Simulation summary

| Crystal | Space group | System | Functional | Remark | Result | experimental value |
|---|---|---|---|---|---|---|
| NbSiC2 | P3m1 | - | PET-MAD-S 1.6 (machine-learned potential) | - | average volume per atom 12.3 Å3/atom | - |
| CuSn4 | Ccce | -3% [010] uniaxial strain | DFT-PBEsol | - | computed E_g 0.00 eV | - |
| ordered Mg0.5Cd0.5Te | P-4m2 | - | r2SCANh | - | computed lowest direct bandgap 2.401 eV | - |
| cubic CaZrO3 | Pm-3m | using the SrZrO3 cell parameters | DFT-r2SCAN | - | average nearest-neighbour interatomic distance 2.247 Å; average distance from the Ca site to its 12 nearest neighbors 2.935 Å | - |
| Ba2NbZrO6 | P4/mmm | - | SevenNet-0 (machine-learned potential) | - | polycrystalline shear modulus in the Voigt-Reuss-Hill approximation 74.81 GPa; Hill-averaged Young's modulus 192.6 GPa; elastic constant C11 271.8 GPa; elastic constant C12 88.28 GPa; elastic constant C13 90.32 GPa; elastic constant C33 276.8 GPa | - |
| chalcopyrite BeSiN2 | I-42d | - | DFT-PBEsol | - | m_e* 0.35 m_e | - |
| Ba2PCl | R-3m | - | DFT-PBEsol | - | lattice parameter along the a axis 4.588 Å; c-axis lattice parameter 22.33 Å; density 4.174 g/cc; average nearest-neighbour interatomic distance 3.189 Å; d_min(Cl–first shell) 3.344 Å; maximum first-shell bond length around chlorine 3.344 Å | a = 4.631, c = 22.71 Å (diffraction), density 4.01 g/cm³ (anti-α-NaFeO2 type) |
| ordered Hf0.75Ti0.25Si | Cmmm | - | AM05 | - | formation enthalpy -0.56 eV per atom | - |
| LiFeTiO4 | C2 | - | DFT-r2SCAN | - | computed E_g 1.95 eV | - |
| Ir3CuAl12 | Pmm2 | at 10 GPa | PET-OMat-S (machine-learned potential) | - | average volume per atom 14.6 Å3/atom | - |
| Co2NiSi6 | I4/mmm | -2.4% (001) biaxial strain | DFT-PBE | - | lattice parameter along the a axis 3.707 Å; c-axis lattice parameter 16.64 Å; density 5.012 g/cc; average nearest-neighbour interatomic distance 2.300 Å; d_min(Ni–first shell) 2.338 Å; maximum first-shell bond length around nickel 2.338 Å | - |
| ordered Ge0.4Si0.6 | Cm | -2% (010) biaxial strain | DFT-PBEsol | doubtful | ΔE vs. the undeformed cell 10.23 meV atom⁻¹ | - |
| ordered Mg0.5Zn0.5Te | P-4m2 | - | PBEsol+SOC | - | average volume per atom 30.7 Å3/atom | - |
| ordered Al1.5Ga0.5O3 | Cm | -4.5% biaxial strain parallel to (010), zero out-of-plane strain | DFT-PBEsol | doubtful | hole effective mass m_h* harmonically averaged over directions 3.255 m_e | - |
| HfSnSe4 | - | isolated sheet, uniaxial Δa/a_0 = +2% at fixed transverse dimensions, with a the shortest lattice vector | DFT-PBE | - | vacuum work function 5.98 eV | - |
| Sn2SbVO6 | Pmm2 | using the Pb2SbVO6 cell parameters | revPBE | - | near-Fermi-level density of states (DOS, window half-width ≈ 0.2 eV) 0.188 states/eV per atom; spin polarisation near the Fermi level 68.29 %; maximum local spin moment 1.103 μB | - |
| La5AgPb3 | P63/mcm | +1.6% (10-10) biaxial strain | PBE+D3(BJ) | doubtful | near-Fermi-level density of states (DOS, window half-width ≈ 0.4 eV) 0.954 states/eV per atom | - |
| InAl3N2P2 | Pm | - | PET-OMat-S (machine-learned potential) | - | formation enthalpy -0.59 eV per atom | - |
| CoPtGeSi | Pmn21 | - | MACE-MPA-0 (machine-learned potential) | - | lowest ω_opt(Γ) (< 0 if imaginary) 65.67 cm⁻¹ | - |
| Zr2SiGeTe8 | Pmmm | - | PET-OMat-S (machine-learned potential) | - | average volume per atom 32.2 Å3/atom | - |
| LiBiO3 | R-3c | - | SevenNet-l3i5 (machine-learned potential) | - | lowest ω_opt(Γ) (< 0 if imaginary) -151.8 cm⁻¹ | - |
| V4CN3 | Cmmm | - | DFT-PBEsol | - | density 6.276 g/cc; average nearest-neighbour interatomic distance 2.019 Å; lattice parameter along the a axis 5.773 Å; lattice constant b 8.177 Å; c-axis lattice parameter 2.890 Å; average distance from the V site to its 6 nearest neighbors 2.043 Å | - |
| CdSiAs2 | R3m | +2.4% (0001) biaxial strain | SCAN | - | near-Fermi-level density of states (DOS, window half-width ≈ 0.2 eV) 0.225 states/eV per atom | - |
| RhO2 | P42/mnm | +2.25% uniaxial strain along [110] | DFT-PBEsol | - | mean lateral strain ε_lat -0.376 % | - |